Within GGA-PBE, beta-HgCu2I4 is found to have a V/N of 35.0 Å³/atom. As measured, it has a volume of 32.45 Å³/atom (diffraction).
Within GGA-PBEsol, MgTe3 [P-421m] is found to have a V/N of 32.8 Å³/atom.
Within GFN1-xTB (tight binding), ordered Al0.5Ga0.5As [Cm] is found to have a V/N of 22.8 Å³/atom.
TiHfN [Cmmm] was studied in PET-MAD-S 1.6 (machine-learned potential), where its V/N equals 13.8 Å³/atom.
In6Se3Te2S [Cm] was studied in PBE+D3(BJ), where its V/N equals 30.9 Å³/atom.
Within PBE+D3(BJ), Zr2HfSe6 [R-3] is found to have a V/N of 24.3 Å³/atom.
Within PET-OMat-S (machine-learned potential), ZnBe2Cd2Mg3S8 [P2] is found to have a V/N of 20.9 Å³/atom.
Within r²SCAN, MgCdZn6O8 [Cm] is found to have a V/N of 12.4 Å³/atom.
ordered Sn0.375Ge0.625 [P-43m] was studied in GGA-PBEsol, where its V/N equals 27.1 Å³/atom.
SrBaF2ClI [Pm] was studied in PBE+D3(BJ), where its V/N equals 25.3 Å³/atom.
Within GGA-PBE, V3CrTe6 [R-3] is found to have a V/N of 25.1 Å³/atom.
Within r²SCAN, PbSn2Si [R3m] is found to have a V/N of 32.7 Å³/atom.
Within GGA-PBE, rock-salt AgCl [Fm-3m] is found to have a V/N of 22.1 Å³/atom. In experiments on it, the volume is 21.33 Å³/atom (diffraction).
cubic SrSnO3 [Pm-3m] was studied in GGA-PBE, where its V/N equals 13.9 Å³/atom. In experiments on SrSnO3 (Pnma), the volume is 13.13 Å³/atom (diffraction).
SnS2 [I-42d] was studied in r²SCAN, where its V/N equals 28.8 Å³/atom.
Within PET-OMat-S (machine-learned potential), Y4PN3 [Pm-3m] is found to have a V/N of 17.0 Å³/atom.